Simulation summary

Crystal; Space group; System; Functional; Remark; Result; measured
rock-salt nickel(II) oxide; -; Au-on-Ni substitution (Au_Ni), 3.7% Au; r²SCAN+rVV10; not the ground state; "computed largest energy gap near the Fermi level 0.405 eV; computed HOMO-LUMO gap 0.000 eV"; undoped NiO (rocksalt, Fm-3m): band gap 3.8 eV (reflectance)
NbMnCoGa(110); F-43m; 8.3 Å film; GGA-PBEsol; -; net magnetic moment μ 0.46 μB/atom; -
HfV₃In₂C₂; P3m1; Mo-on-vanadium substitution (Mo_V) (site 3 of 3), 1 in 12; mBEEF; doubtful: it includes the strain energy of another functional's geometry; substitution energy E_sub 0.61 eV; -
Pt5Zn4Ga; P4/mmm; (101) surface, 11.2 Å film; HSE; -; DOS near E_F (about ±0.2 eV) 0.255 states/eV per atom; -
Zr₂Nb₂CN; P4mm; Hf-on-Zr substitution (Hf_Zr) (next to 1 N), 5.56% Hf; MS-B86bl; -; DOS near E_F (about ±0.4 eV) 0.658 states/eV per atom; -
CrSbSe; P2₁3; neutral Se on the Cr site (Se_Cr), 24-atom cell; LDA; doubtful: the moment doesn't fit the electron count, so bands are partly filled on this k-mesh; "net spin magnetic moment per cell 21.34 Bohr magnetons; largest on-site spin moment 3.512 Bohr magnetons"; -
LaRhIn; P31m; neutral Rh on the In site (Rh_In), 27-atom cell, from the pure elements; PET-MAD-S 1.6 (machine-learned potential); -; formation energy E_f 0.99 eV; -
Cr₈Rh; I4/mmm; neutral missing Cr atom (v_Cr) (14-fold site), 27-atom cell, Rh-rich; MACE-MPA-0 (machine-learned potential); -; formation energy E_f 2.77 eV; -